Calculated properties

* YAl₃N₄ (space group P3m1, trigonal), (112̄0) surface plane, 8.2 Å film: GGA-PBEsol calculated electronic band gap 2.12 eV
* α-aluminum, (111) surface plane, 21.0 Å film: GGA-PBEsol calculated electronic band gap 0.00 eV; vs experiment: bulk Al (Fm-3m): band gap 0 eV (a metal, no gap)
* K4AgAuBiSb (space group Cm): revPBE calculated electronic band gap 0.99 eV
* RbCl (space group Pm-3m), (110) surface, 13.7 Å film: HSE06@PBE calculated electronic band gap 5.56 eV; vs experiment: bulk RbCl (Fm-3m): band gap 8.5 eV